Calculated properties

1. MnFePtCo in P4mm, +2.4% biaxial strain in the (100) plane: PET-OMat-S (machine-learned potential) volume 13.5 Å³/atom
2. tetragonal BaPbNb2O6 in P4/mmm: PBEsol energy of formation -2.51 eV/atom
3. trigonal PdZr3Ni2Si3 in P3m1: SevenNet-0 (machine-learned potential) shear modulus (Hill average) 20.56 GPa, Young's modulus (Hill average) 58.73 GPa, elastic constant C11 165.9 GPa, elastic constant C12 130.1 GPa, elastic constant C13 127.2 GPa, elastic constant C33 138.0 GPa
4. monoclinic AuAg7InBi in Pm: MACE-MPA-0 (machine-learned potential) lowest optical phonon at the zone centre (negative if imaginary) 30.18 cm⁻¹
5. B2 HfRu: MACE-MPA-0 (machine-learned potential) shear modulus (Hill average) 88.25 GPa, Young's modulus (Hill average) 230.2 GPa, elastic constant C11 344.7 GPa, elastic constant C12 121.8 GPa, elastic constant C44 75.45 GPa, Poisson's ratio (Hill average) 0.304
6. tetragonal Zn4GeSiO8 in I-4: PBEsol calculated smallest direct gap 2.389 eV
7. TaNbMo2S8 in Pm, -3.6% uniaxial strain along [010]: r2SCAN+D3(BJ) lattice constant a 5.707 Å, lattice constant b 3.141 Å, lattice constant c 12.26 Å, density 5.530 g/cm³, mean distance to the nearest neighbour 2.409 Å, shortest distance from Ta to its first shell of neighbours 2.419 Å
8. cubic CaF2 in Fm-3m, +1% (001) biaxial strain: PBE energy relative to the unstrained cell 1.051 meV/atom, mean in-plane stress, positive in tension 1.679 GPa
9. orthorhombic P in Cmce, +2.4% (010) biaxial strain: PBE+D3(BJ) (remark: without LO-TO splitting) top optical phonon 443 cm-1; vs experiment: unstrained P (orthorhombic A17 black phosphorus, Cmce): highest zone-centre phonon = 467 cm⁻¹ (Raman)
10. wurtzite GaSb in P6_3mc: RPBE volume 31.5 Å³/atom
11. rhombohedral TiMoCN in R3m: PBE volume 10.1 Å³/atom
12. monoclinic Mg3Zn2O5 in C2/m, -0.8% (001) biaxial strain: PBE calculated smallest direct gap 2.707 eV
13. rhombohedral HfTiO4 in R-3m: r²SCAN lattice constant a 3.500 Å, lattice constant c 16.88 Å, density 8.079 g/cm³, mean distance to the nearest neighbour 2.098 Å; vs experiment: HfTiO4 (Pbcn): density = 7.21 g/cm³
14. alpha-AlF3 in R-3c: r²SCAN bulk modulus 48 GPa; vs experiment: bulk modulus = 53.06 GPa (powder, 295 K, diamond-anvil X-ray diffraction)
15. hexagonal WMo7N8 in P-6m2: PBEsol energy of formation -0.58 eV/atom
16. hexagonal Ti4GeSi in P-6m2: PBE bulk modulus 137 GPa
17. tetragonal CaTiS3 in P4mm: PBE (remark: doubtful: the gap is so narrow that the bands may be inverted) mean electron mass 0.34 m_e
18. monoclinic Pt5IrGe2Si in Pm: MACE-MPA-0 (machine-learned potential) energy of formation -0.39 eV/atom
19. CoCl2, sheet, +3.6% in-plane biaxial strain: r²SCAN largest spin moment on one atom 2.626 μB, energy relative to the unstrained cell 16.62 meV/atom, mean in-plane stress, positive in tension 1.900 N/m
20. cubic ZrSe2 in Pa-3: PBE+D3(BJ) energy relative to the P42/nmc structure 33.93 meV/atom
21. orthorhombic WMo3S8 in Pmm2: GFN1-xTB (tight binding) (remark: doubtful: it relaxed to a cell whose proportions differ from the given one's by over 8%) lowest optical phonon at the zone centre (negative if imaginary) 21.69 cm⁻¹
22. trigonal Hf3Ru3BiAs2 in P3, +1.5% (0001) biaxial strain: PBEsol lattice constant a 6.817 Å, lattice constant c 3.864 Å, density 12.79 g/cm³, mean distance to the nearest neighbour 2.619 Å, shortest distance from As to its first shell of neighbours 2.534 Å, longest distance from As to its first shell of neighbours 2.742 Å
23. trigonal IrRhCo2 in P3m1: PBEsol volume 12.3 Å³/atom
24. monoclinic Sn2HfRuO6 in C2/m: MACE-MPA-0 (machine-learned potential) energy of formation -1.86 eV/atom